Computed values

When tetragonal Cd2S4SeZn3 (I-4m2) (constrained to the Mg2Zn3S4Se lattice) is calculated with r²SCAN (remark: without LO-TO splitting), the highest Γ-point phonon frequency is 330 1/cm.
We ran r²SCAN on Mg4ZnS5 (R3m) and found that its heat of formation is -1.52 eV atom⁻¹.
We ran GGA-PBEsol on tetragonal PdRhSc2 (P4/mmm) and found that its theoretical E_g is 0.00 eV.
We ran WC on tetragonal ordered Ru2Ge0.5Si0.5 (P4/mmm) and found that its near-Fermi-level density of states (DOS, window half-width ≈ 0.2 eV) is 1.307 states/eV per atom.
We ran rMS-RPBEl on trigonal Fe2Ga2S5 (P-3m1) (uniaxial strain ∥ [11-20]: +2.4%) (remark: not the ground state) and found that its net magnetization is 0.87 μ_B/atom.
We ran PET-MAD-S 1.6 (machine-learned potential) on tetragonal AgAuHf8Rh2 (I4/mmm) (-2% (110) biaxial strain) (remark: without LO-TO splitting) and found that its highest Γ-point phonon frequency is 171 1/cm.
We ran r²SCAN on LiSnF3 (R3m) (on the lattice of LiGeF3) and found that its ⟨d_NN⟩ is 1.957 angstrom.
We ran EAM (force field) on cubic AgTi3 (Pm-3n) (remark: without LO-TO splitting) and found that its highest Γ-point phonon frequency is 371 1/cm.
When orthorhombic Cd2HgTe3 (Pmn2_1) (constrained to the PbCd2Te3 lattice) is calculated with GW (G0W0@r2SCAN), the theoretical smallest direct gap is 1.660 eV.
When monoclinic Ag3As2O8Sc (C2/m) (uniaxial strain ∥ [010]: +2%) is calculated with r²SCAN, the longest Sc–X distance (X = first-shell neighbor) is 2.130 angstrom and the average transverse strain is -0.508 %.
We ran GGA-PBEsol on tetragonal Ga2LaMn2 (I4/mmm) (remark: not the ground state; without LO-TO splitting) and found that its highest Γ-point phonon frequency is 246 1/cm.
We ran GGA-PBEsol on tetragonal Pt2SnSrTi (I-4m2) (remark: without LO-TO splitting) and found that its highest Γ-point phonon frequency is 226 1/cm.
We ran TASK on tetragonal ordered Mg0.2Cd0.8O (I-4) and found that its harmonic mean of the directional hole effective masses is 0.761 m_0.
When orthorhombic BaCa2Zn2 (Cmmm) is calculated with PET-OMat-S (machine-learned potential), the minimum optical phonon frequency ω_min at the Γ point (imaginary modes negative) is 49.23 1/cm.
When hexagonal FeGa3IrTi3 (P-6) is calculated with GGA-PBEsol, the bulk modulus B is 158 GPa.
We ran r²SCAN on β-trisilicon tetranitride (+0.5% (0001) biaxial strain) and found that its a is 7.644 angstrom, its lattice constant c is 2.900 angstrom, its density is 3.175 g/cm3, its ⟨d_NN⟩ is 1.737 angstrom, its shortest N–neighbor distance in the first coordination shell is 1.736 angstrom and its longest N–X distance (X = first-shell neighbor) is 1.741 angstrom. In experiments on unstrained Si3N4 (β, P63/m), a = 7.606 Å. In experiments on unstrained Si3N4 (β, hexagonal, P63/m), the density is 3.19 g/cm³ (theoretical density).
We ran GGA-PBEsol on Al3P2Sb (I-4m2) (remark: without LO-TO splitting) and found that its highest Γ-point phonon frequency is 411 1/cm.
When rhombohedral Ir4SSb4Se3 (R3) is calculated with r²SCAN, the heat of formation is -0.55 eV atom⁻¹.
When indium(II) telluride-II is calculated with SevenNet-l3i5 (machine-learned potential), the V/N is 31.1 Å³ per atom. As measured, it has a volume of 29.22 Å³/atom (diffraction).
When orthorhombic Al2AsB2N3 (Pmm2) is calculated with SevenNet-l3i5 (machine-learned potential) (remark: doubtful: it relaxed to a cell whose proportions differ from the given one's by over 8%; without LO-TO splitting), the highest Γ-point phonon frequency is 919 1/cm.
When hexagonal LaPtZn (P6_3/mmc) is calculated with r²SCAN (remark: without LO-TO splitting), the highest Γ-point phonon frequency is 191 1/cm.
We ran r²SCAN on Ca2MgSe3 (P-3m1) (on the lattice of Ca2MgS3) and found that its ⟨d_NN⟩ is 2.743 angstrom and its mean Se-site bond distance (CN = 6) is 2.769 angstrom.
We ran HSE on tetragonal NbZn (P4/mmm) and found that its V/N is 16.0 Å³ per atom.
When MgAuCu2 (I-4m2) is calculated with rSCAN, the V/N is 14.4 Å³ per atom.